Calculations on a (010)-oriented MoCuO4-III surface (thickness t = 14.5 Å) with HSE06 hybrid DFT (remark: not the ground state; doubtful: two programs disagree under PBEsol) yield a net spin moment of 0.17 μ_B/atom. With HSE06 hybrid DFT, we obtain for a sheet of AgSbGa2S5 (remark: doubtful) an IP of 4.17 eV. With BEEF-vdW, we obtain for Co4TaZr in No. 216 an E_f of -0.21 eV/atom. With r²SCAN+rVV10, we obtain for Pb6SeS2Br6 in No. 12 an avg. distance from Se to its 6 NNs of 3.066 Å and an avg. distance from S to its 6 NNs of 3.007 Å. With BLYP+SOC, we obtain for P substituting for O in rutile SnO2 in P42/mnm (12.5% P) a net spin magnetisation per cell of 0.984 μB, a maximum spin magnetic moment on a single atom of 0.396 μB and a largest magnitude of the atomic orbital moment μ_L of 0.000 μB. Calculations on a vanadium-on-Al substitution in chalcopyrite AlAgS2 in No. 122 (substitution level 1/8) with HSE06 hybrid DFT yield a computed largest E_g near the Fermi energy of 2.581 eV, a computed occupied-unoccupied gap of 2.581 eV, a net spin magnetisation per cell of 2 μB and a maximum spin magnetic moment on a single atom of 1.883 μB. In the lab, undoped AlAgS2 (I-42d) shows a band gap of 3.13 eV (single crystal, room-temperature gap). Calculations on the (10-10) surface of HgBi2 in P-3m1 (7.8 Å film) with r²SCAN+D4 yield a γ_surf of 0.49 J/m^2. Calculations on an I-on-Se substitution (I_Se) in GaZrSe in No. 129 (substitution level 1/8) with r2SCAN meta-GGA yield a D(E) averaged from about 0.4 eV below to about 0.4 eV above E_F of 0.406 states/eV per atom. With r2SCAN meta-GGA, we obtain for an Ag-on-Au substitution (Ag_Au) in AuCo4Ti in No. 216 (substitution level 1/4) (remark: doubtful) an a-axis length of 6.729 Å, a mean dopant–neighbour distance over the 16 closest atoms of 2.830 Å and a volume change per atom of 0.019 %. With r²SCAN+SOC, we obtain for a Pb-on-Ga substitution (Pb_Ga) (next to 1 P and 3 Sb) in ordered In0.2Ga0.8P0.4Sb0.6 in No. 8 (substitution level 1/12) (remark: doubtful: it includes the strain energy of another functional's geometry) an energy of substitution of 1.63 eV. Calculations on a Ga-on-Si substitution (Ga_Si) in Cu2MgSiS2Se2 in No. 42 (substitution level 1/4) with DFT (PBEsol) yield a computed largest E_g near the Fermi energy of 1.160 eV and a computed occupied-unoccupied gap of 0.000 eV. With DFT (PBEsol), we obtain for Cu2Pt5NiFe4 in No. 139 an E_f of -0.16 eV/atom. With MACE-MPA-0 (machine-learned potential), we obtain for a Cs-on-Rb substitution (Cs_Rb) in AuKRbSb in No. 11 (substitution level 1/8) an energy of substitution of 0.02 eV. With HSE06 hybrid DFT, we obtain for a (11-20)-oriented Cs2SiH6 surface in No. 164 (thickness t = 8.6 Å) a γ_surf of 0.29 J/m^2. With DFT (PBEsol), we obtain for Al3NiPt2Ti3 in No. 189 a D(E) averaged from about 0.4 eV below to about 0.4 eV above E_F of 0.649 states/eV per atom and a highest Γ-point phonon frequency of the simulation cell of 357.4 cm-1. With r²SCAN+rVV10, we obtain for a Bi-on-P substitution (Bi_P) (4-fold site) in CaBe2Ge2-type Co2ThP2 (substitution level 1/12) (remark: doubtful: it includes the strain energy of another functional's geometry) an energy of substitution of 4.03 eV. With DFT (PBEsol), we obtain for a Pt-on-Ni substitution (Pt_Ni) (site 3 of 3) in Ni3RhFe4 in No. 51 (substitution level 1/12) an a-axis length of 8.265 Å, a length of lattice vector b of 5.073 Å, a unit-cell edge length c of 4.369 Å, a mean dopant–neighbour distance over the 12 closest atoms of 2.590 Å and a volume change per atom of 1.670 %. Calculations on WC-type RuB with SCAN+rVV10 yield a computed electronic band gap of 0.00 eV. Calculations on ZrMnCu4 in F-43m with r2SCAN meta-GGA yield a net spin moment of 0.64 μ_B/atom. Calculations on PbZnSe2 in No. 123 with r2SCAN meta-GGA yield a refractive index n (λ = 193 nm) of 1.115 and a k (193 nm) of 1.728. Calculations on Nb2V2C3Si in No. 156 with TM yield a D(E) averaged from about 0.4 eV below to about 0.4 eV above E_F of 0.543 states/eV per atom. With rVV10, we obtain for PtZrHfS6 in No. 156 a computed largest E_g near the Fermi energy of 0.565 eV and a computed occupied-unoccupied gap of 0.565 eV. Calculations on a Ti-on-Ag substitution (Ti_Ag) in chalcopyrite GaAgS2 (substitution level 1/8) with r2SCAN meta-GGA (remark: doubtful: two programs disagree under PBEsol) yield a unit-cell edge length c of 10.55 Å. With DFT-LDA, we obtain for a (001)-oriented Rh3Ti2 surface in No. 139 (thickness t = 14.9 Å) a computed electronic band gap of 0.00 eV.